[PBEsol] InSiCN (P3m1) (remark: without LO-TO splitting): top optical phonon = 803 cm⁻¹
[MACE-MPA-0 (machine-learned potential)] CdSc2O (R3m) (remark: without LO-TO splitting): top optical phonon = 355 cm⁻¹
[PBEsol] ordered Mg0.75Zn0.25O (Pmm2), under 16 GPa pressure (remark: without LO-TO splitting): top optical phonon = 635 cm⁻¹
[PET-OMat-S (machine-learned potential)] Na3Sr3AsSb2 (P-62m), under 3 GPa pressure (remark: without LO-TO splitting): top optical phonon = 218 cm⁻¹
[PBEsol] TaPt2 (Cmcm) (remark: without LO-TO splitting): top optical phonon = 180 cm⁻¹
[r²SCAN] HfSc3Ni2 (Fmm2) (remark: without LO-TO splitting): top optical phonon = 222 cm⁻¹
[MACE-MPA-0 (machine-learned potential)] Nb4N5 (I4/m) (remark: without LO-TO splitting): top optical phonon = 508 cm⁻¹
[PBEsol] BaTiNb2O8 (P-3m1) (remark: without LO-TO splitting): top optical phonon = 946 cm⁻¹
[HSE06+D3] Hf2TiS6 (P-3m1), -1% biaxial strain parallel to (0001) (remark: without LO-TO splitting): top optical phonon = 386 cm⁻¹
[PBEsol] CdZnGeS4 (I-4) (remark: without LO-TO splitting): top optical phonon = 386 cm⁻¹
[PBEsol] Pb3Sn3SeS5 (Cm), -1.5% biaxial strain parallel to (100) (remark: without LO-TO splitting): top optical phonon = 226 cm⁻¹
[PBEsol] ordered Sr0.5Ca0.5N2 (C2), under uniaxial strain of +2% in the [010] direction, other dimensions fixed (remark: without LO-TO splitting): top optical phonon = 1585 cm⁻¹
[r2SCAN+D3(BJ)-ATM] KNbO3 (Amm2), +1.6% biaxial strain in the (010) plane (remark: without LO-TO splitting): top optical phonon = 607 cm⁻¹ [measured: unstrained KNbO3 (orthorhombic perovskite, Amm2): highest zone-centre phonon 602 cm⁻¹ (ceramic, 300 K, Raman scattering)]
[PET-OMat-S (machine-learned potential)] TaCu2Zn3 (P4/mmm) (remark: without LO-TO splitting): top optical phonon = 210 cm⁻¹
[PET-OMat-S (machine-learned potential)] LaAg2Si2 (I4/mmm) (remark: without LO-TO splitting): top optical phonon = 416 cm⁻¹
[PET-OMat-S (machine-learned potential)] B4P2AsSb (Amm2) (remark: without LO-TO splitting): top optical phonon = 736 cm⁻¹